compound, space group, functional, ΔH_f [eV per atom], measured
demicheleite-(I) (BiSI), -, LAK, -0.44, "formation enthalpy -121.2 kJ/mol (powder, 298 K, EMF with an ionic-liquid electrolyte)"
Ta₅Ge₃ (tantalum germanide), "I4/mcm, No. 140", DFT-HSE06, -0.48, -
PbLi₂GeS₄, "I4̄2m, No. 121", DFT-r2SCAN, -0.95, -
Cr₅B₃ (chromium boride), "I4/mcm, No. 140", "MACE-MPA-0 (a learned potential that was trained on PBE), at its own relaxed structure and not DFT's", -0.42, "formation enthalpy -248.9 kJ/mol (tetragonal, 298 K)"
NaInSe₂ (sodium indium selenide), "R3̄m, No. 166", DFT-r2SCAN, -1.01, -
AlB2-type TaB₂, "P6/mmm, No. 191", revPBE+D3, -0.78, "formation enthalpy -188.7 kJ/mol (298 K, fluorine bomb calorimetry)"
monoclinic Sn₅Cu₆, -, MS2, -0.04, "formation enthalpy -0.07293 eV/atom (η', 298 K)"
Nb₃Br₈ (niobium bromide), "R3̄m, No. 166", MS2, -0.99, -
Pb₃Bi₂S₆ (lead bismuth sulfide), "Cmcm, No. 63", rev-vdW-DF2, -0.51, -
orthorhombic perovskite ScSmO₃, -, HSEsol, -3.77, -
TiOCl, "Pmmn, No. 59", r²SCAN+D3, -2.64, formation enthalpy -180 kcal/mol (298 K)
beta-SrCN₂, -, DFT-r2SCAN, -0.99, SrCN2 (phase not stated): formation enthalpy -72.5 kcal/mol (298 K)
V₂Ba₂Te₂O₁₁, "P2₁/m, No. 11", DFT-r2SCAN, -2.34, -
fayalite (Fe₂SiO₄), -, PBE+U, -2.23, "formation enthalpy -1479.9 kJ/mol (fayalite, 298 K)"
HgIn₂S₄ (mercury indium sulfide), "Fd3̄m, No. 227", DFT-r2SCAN, -0.64, -
AlB2-type MnB₂, "P6/mmm, No. 191", optB86b-vdW, -0.32, "formation enthalpy -63.4 kJ/mol (at 298 K, by high-temperature solution calorimetry)"
Ba₂GdInTe₅ (barium gadolinium indium telluride), "Cmc2₁, No. 36", HSE06+D3, -1.55, -
B2 MgAg, Pm-3m, DFT-r2SCAN, -0.22, "formation enthalpy -9.2 kcal/mol, or -0.199 eV/atom (298 K)"
intermetallic HoPt₂, "Fd3̄m, No. 227", DFT-PBE, -1.11, -
CrB-type NiB, -, r²SCAN0, -0.16, formation enthalpy -46 kJ/mol (quoted from thermochemical reference data)
FeV₂O₄ (iron vanadium oxide), "Fd3̄m, No. 227", DFT-HSE06, -2.45, -
YTe₃ (yttrium telluride), "Cmcm, No. 63", optB86b-vdW, -0.96, -
Mg2Pb, Fm-3m, DFT-PBE, -0.06, formation enthalpy -52.72 kJ/mol
C15 Laves phase Ir₂Ce, -, vdW-DF2, -0.88, -